Computed values

PBEsol run on Zr3PbC (Cmcm, No. 63), -1.6% biaxial strain in the (010) plane finished: calculated band gap = 0.00 eV
PBEsol+U run on TiRuO3 (R-3m, No. 166) finished: magnetic moment per atom = 0.00 Bohr magnetons per atom
rVV10 run on Rn (Fm-3m) finished: V/N = 59.0 Å3/atom
SevenNet-0 (machine-learned potential) run on Cu2HfTe3 (C2/m, No. 12) finished: V/N = 25.5 Å3/atom [lab value: volume = 24.42 Å³/atom (diffraction)]
PBEsol run on Hf2CN4 (P-3m1, No. 164), +3% biaxial strain in the (0001) plane finished: strain energy per atom = 20.02 meV/atom, average in-plane stress (tensile positive) = 8.604 GPa
HSE06 run on HfO2 (Pnma) finished: calculated band gap = 6.08 eV [lab value: HfO2 (amorphous): band gap = 5.7 eV (electron energy loss spectroscopy)]
rev-vdW-DF2 run on Ga6S2Se2Te5 (C2/m) finished: D(E) averaged from about 0.4 eV below to about 0.4 eV above EF = 0.219 states/eV per atom
r²SCAN run on LiCu3 (Pm-3m, No. 221) finished: enthalpy of formation = 0.00 eV per atom
MACE-MPA-0+D3(BJ) (machine-learned potential) run on CsRbPb2Br6 (P4/mmm) (remark: without LO-TO splitting) finished: maximum zone-center phonon frequency (no LO-TO splitting) = 182 cm-1
PBEsol run on LaIrGa2 (Cmcm, No. 63) finished: Debye temperature ΘD from the average sound velocity = 200.8 K
M06-SX run on Y4N2STeSe (P-1, No. 2), P-1 order with 60% unlike pairs finished: calculated band gap = 2.36 eV
LAK run on L12 Mn3Ge (Pm-3m, No. 221), +1.6% biaxial strain in the (111) plane finished: calculated band gap = 0.00 eV [lab value: unstrained Mn3Ge (phase not stated): band gap = 0 eV (a metal, no gap)]
TM run on TiRu2Al5 (Cm, No. 8) (remark: doubtful: it includes the strain energy of another functional's geometry) finished: enthalpy of formation = -0.31 eV per atom
PBEsol+DMFT run on CsCr5S8 (C2/m, No. 12), at 0.5 GPa finished: calculated band gap = 0.98 eV
evGW0@r2SCAN run on Co8P8Te5Se3 (P1, No. 1), -3% biaxial strain in the (001) plane finished: calculated band gap = 1.23 eV
PBEsol+DMFT run on Ru7Co (Fm-3m) finished: highest long-lived on-site d-electron moment in the paramagnetic (PM) phase = 0.268 μ_B, largest instantaneous d-shell magnetic moment = 1.591 μ_B, quasiparticle mass enhancement = 1.277
HSE06 run on LaCu5 (F-43m, No. 216) finished: V/N = 15.8 Å3/atom
r²SCAN run on Hf4Fe4Co2Rh2AlIn3 (Fmm2) finished: enthalpy of formation = -0.28 eV per atom
PBEsol run on Ni4Cu3 (I4/mmm), +1.5% biaxial strain in the (001) plane, other dimensions held finished: D(E) averaged from about 0.2 eV below to about 0.2 eV above EF = 1.237 states/eV per atom, near-EF spin polarization = -65.72 %, largest local magnetic moment (spin contribution) = 0.473 μ_B, strain energy per atom = 6.404 meV/atom, average in-plane stress (tensile positive) = 6.011 GPa
BEEF-vdW run on Sc3Zr2Co2 (C2/m, No. 12) finished: calculated band gap = 0.00 eV
r²SCAN run on GdTiO3 (P63/mmc, No. 194) finished: reflectance (589 nm) = 27.03 %, refractive index at a wavelength of 589 nm = 0.743, absorption index k at 589 nm = 1.017, refractive index at a wavelength of 193 nm = 2.350, absorption index k at 193 nm = 0.854
HSE12 run on GaSCl (Amm2, No. 38) finished: calculated lowest direct bandgap = 4.631 eV
PBEsol run on BaAg2IrF8 (P2/m), +4.5% biaxial strain in the (100) plane finished: V/N = 15.9 Å3/atom
TM run on gamma-Si3N4 (Fd-3m), +1.5% biaxial strain in the (111) plane finished: strong-absorption edge at α = 10 × 10⁴ cm⁻¹ = 5.653 eV, reflectance (589 nm) = 16.29 %, refractive index at a wavelength of 589 nm = 2.354, absorption index k at 589 nm = 0.000, refractive index at a wavelength of 193 nm = 3.084, absorption index k at 193 nm = 0.415 [lab value: unstrained Si3N4 (amorphous): refractive index = 2.072 (at 400 nm)]